BaZrTe3 in Pnma / r²SCAN+rVV10 / calculated energy band gap 0.2 eV
MgRu15C64O64 in C2/m / r²SCAN+rVV10 / calculated energy band gap 1.2 eV
Ba2Sc2O5 in Ima2 / G0W0 with the Bethe-Salpeter equation (from r²SCAN) / calculated optical band gap (G0W0-BSE) 4.27 eV / lowest direct exciton energy (G0W0+BSE) 4.27 eV / calculated E_b of the optical-gap exciton 0.37 eV
Pd13Al2 in C2/m / DFT (PBEsol) / theoretical density 11.06 g/cm^3 / formation energy ΔE_cp relative to the most competing phases 10 meV per atom / N(E_F) 1.23 per eV per atom
Hf2S (dihafnium sulfide) in P63/mmc, ISPIN = 1 / r2SCAN meta-GGA / formation energy -1.2 eV per atom
ZrNi2Si2 in I4/mmm, (001)-oriented surface / the study of adsorption in HSE06 (starting from r²SCAN's structures) / E_ads of CH3 (HSE06) -0.40 eV
Ba2InTaO6 in Fm-3m, gap: HSE06 / the Bethe-Salpeter equation (on r²SCAN's bands) / S_1 exciton binding energy (BSE) 1.116 eV / energy offset ΔE of the lowest optically bright exciton from the lowest singlet state 454 meV / splitting between the lowest singlet and the first non-dark singlet 454 meV / total oscillator strength density of the lowest-lying bright exciton 4.31 per nm³ / polarization-maximized oscillator strength of the lowest bright excitonic transition 4.3 per nm³ / ΔE_ST 251.4 meV
Nd3Dy in P63/mmc, (0001)-oriented surface / r²SCAN+rVV10 / surface energy σ 1.0 J/m2
MgTa2O6 in P42/mnm / r²SCAN, of the electrons alone, at long wavelengths / birefringence δ 0.099 / refr. index 2.165; vs experimental value: refractive index 2.07 (in the basal plane, direct focusing in a polarizing microscope)
Sc5GeTe4 in I4/m, (001)-oriented surface / r2SCAN meta-GGA / vacuum work function 3.4 eV
Pb4ZrTi3O12 (PZT 25/75) in I4mm / HSE06 hybrid DFT / calculated energy band gap 3.3 eV
Ba6La2Fe4O15 in Cc / r²SCAN+U (remark: the magnetic order is undecided) / maximum on-site magnetic moment 3.84 μ_B / saturation magnetization 0.27 T / magnetic energy difference ΔE = E_other − E_FM (lowest-energy other order) -59 meV per magnetic atom